Simulation summary

LAK predicts that the laurionite-type BrHOPb(100) surface (film thickness 10.9 Å) (remark: doubtful: it includes the strain energy of another functional's geometry) has a γ_surf of 0.40 J/m^2.
RPBE predicts that the AlAs₂Ga₃P₂(010) surface (Cm) (film thickness 3.9 Å) has a conduction band minimum below the vacuum level of 3.41 eV.
PBEsol+D3(BJ) gives a neutral Ga vacancy (next to 4 As) in Ga2AlAs2Sb (Imm2) (30-atom cell, from the pure elements) (remark: doubtful: it includes the strain energy of another functional's geometry) a formation energy E_f of 3.41 eV.
DFT (PBEsol) predicts that BiSbSeTe₂ (P1) has a length of lattice vector a of 4.243 Å, a b lattice parameter of 7.342 Å and a lattice parameter c of 10.20 Å.
DFT (PBEsol) predicts that the (100) surface of ZrGe2SiO8 (Cmmm) (9.3 Å film) has a conduction band minimum below the vacuum level of 5.97 eV.
DFT (PBE) gives zinc-blende CdTe (F-43m) a volume per atom of 36.3 Å^3/atom. As measured, it has a volume of 34.01 Å³/atom (diffraction).
MACE-MPA-0+D3(BJ) (machine-learned potential) predicts that cubic Ag₂O (Pn3̄m) has an E_form of -0.10 eV atom⁻¹. Experiment gives it a formation enthalpy of -31.05 kJ/mol (298.15 K).
PBE+D3(BJ) predicts that a sheet of LaBiO2I2 (P4mm) (1 layer) has a cleaving energy of 0.32 J/m^2.
DFT (PBEsol) gives Be₆STe₅ (Cm) a polycrystalline P-wave velocity of 5.029 km s⁻¹, an isotropic aggregate VS of 2.998 km s⁻¹ and a Debye temperature from elastic wave velocities of 360.3 K.
PBE+D3(BJ) gives a neutral Ag vacancy (site 1 of 4) in ordered AgCl₀.₂₅I₀.₇₅ (P3m1) (periodic cell with 32 atoms) (remark: doubtful) a net μ_spin per cell of 0.342 μB and a largest on-site spin moment of 0.029 μB.
DFT (r2SCAN) predicts that AgCs₂F₆Rb (Fm3̄m) (remark: doubtful: the average over energy may be far from the value at the Fermi level itself, and can even change the other way) has an electronic density of states near the Fermi level (within about 0.4 eV) of 0.545 states/eV per atom.
DFT (r2SCAN) predicts that O3-type NaCrS2 (R-3m) has a length of lattice vector a of 3.574 Å and a lattice parameter c of 19.28 Å. In the lab, it shows a = 3.534, c = 19.49 Å (CsCl2I type).
PBE+D2 predicts that a two-dimensional (2D) nanosheet of Sb₂SeTe₂ (R3̄m) (3-layer slab) (remark: doubtful) has a conduction band minimum below the vacuum level of 4.16 eV.
DFT (PBEsol) gives a neutral Cl vacancy in vacancy-ordered double perovskite Rb2PtCl6 (Fm-3m) (36-atom cell) an average nearest-neighbor outward relaxation at the defect site of -0.027 Å and a largest displacement of a host atom of 0.157 Å.
DFT (PBEsol) gives C49 HfSi₂ a volume per atom of 15.9 Å^3/atom. Experiment gives it a volume of 16.23 Å³/atom (diffraction).
DFT (r2SCAN) gives a neutral Zr vacancy in Br₃Zr (P6₃/mcm) (24-atom supercell, Zr-rich conditions) (remark: doubtful: it includes the strain energy of another functional's geometry) a formation energy E_f of 1.56 eV.